First-principles data

1. Ti2N2S (space group Cmc21), -2% strain applied along the [001] axis: GGA-PBEsol energy relative to the unstrained cell 1.357 meV/atom, uniaxial stress, positive in tension -1.157 GPa
2. dipotassium disulfide (space group P63/mmc), starting from the NiAs-type structure: PET-OMAD-S (machine-learned potential) formation energy -0.38 eV per atom [observed: K2S2 (P-62m): formation enthalpy -432 kJ/mol (powder, 298.15 K, National Bureau of Standards selected value from evaluated thermochemical measurements)]
3. TaNb2Mo8 (space group C2/m): r²SCAN density of states within about 0.4 eV of the Fermi level 0.492 states/eV per atom
4. Ti2GaN (space group P63/mmc), +2.25% uniaxial strain along [0001], other dimensions held: DFT-LDA density of states within about 0.2 eV of the Fermi level 0.425 states/eV per atom
5. TlHF2 (space group R-3m): SevenNet-0 (machine-learned potential) (remark: without LO-TO splitting) highest zone-center phonon frequency 1443 cm⁻¹
6. Ge3SnC4 (space group Pm): r²SCAN density of states within about 0.2 eV of the Fermi level 0.234 states/eV per atom
7. Sc4SeS2 (space group R-3m): r2SCAN+rVV10 computed band gap 0.00 eV
8. Al4Si3GeO14 (space group R-3m): GGA-PBEsol formation energy -2.63 eV per atom
9. Nb6Fe7 (space group R-3m), at 4 GPa: HSE computed band gap 0.00 eV
10. Cd2Zn3Se3Te2 (space group R3m), at 2 GPa: SOGGA volume 25.7 Å³ per atom
11. Zn6SSe2Te3 (space group Pm), -1.5% (001) biaxial strain: Stillinger-Weber (force field) volume 24.7 Å³ per atom
12. NiBiNO (space group P4/nmm): N12 volume 13.0 Å³ per atom
13. lanthanum zirconate (space group C2/m): LAK computed smallest direct gap 4.508 eV
14. VTaMoMn (space group P42/mmc): SevenNet-l3i5 (machine-learned potential) shear modulus (Hill average) 45.91 GPa, Young's modulus (Hill average) 128.7 GPa, elastic constant C11 273.2 GPa, elastic constant C12 185.8 GPa, elastic constant C13 189.4 GPa, elastic constant C33 286.9 GPa
15. α-Sr2VO4 (space group I4/mmm), -0.5% (100) biaxial strain: DFT-LDA computed band gap 0.00 eV [observed: Sr2VO4 (I4/mmm): band gap 0.2 eV (film, optical conductivity)]
16. Mo2TiVO8 (space group Cmmm): r²SCAN (remark: not the ground state) density 5.464 g/cm³, mean distance to the nearest neighbour 1.951 Å, lattice constant a 6.575 Å, lattice constant b 6.756 Å, lattice constant c 5.729 Å, mean distance from the Mo site to its 6 nearest neighbours 1.996 Å
17. NiCr2S4 (space group C2/m): TASK net magnetic moment 0.90 μB per atom
18. CuGaP2Se6 (space group P-31c): rev-vdW-DF2 volume 22.5 Å³ per atom
19. Y4BiS3 (space group I4/mmm): HSE formation energy -1.81 eV per atom
20. W5S6 (space group P-31c), in the unit cell of Cr5S6: r²SCAN density of states within about 0.4 eV of the Fermi level 0.790 states/eV per atom
21. TlYbSe2 (space group P63/mmc): ωB97X volume 29.3 Å³ per atom
22. Ni3Fe (space group I4/mmm): GGA-PBEsol volume 10.6 Å³ per atom [observed: Ni3Fe (Pm-3m): volume 11.14 Å³/atom (diffraction)]
23. CuIn2SbSe2 (space group I-4m2): HSE (remark: doubtful: the gap is so narrow that the bands may be inverted) mean electron effective mass 0.04 electron masses
24. HgZn3STe3 (space group R3m), +1.5% (0001) biaxial strain: GGA-PBEsol volume 27.8 Å³ per atom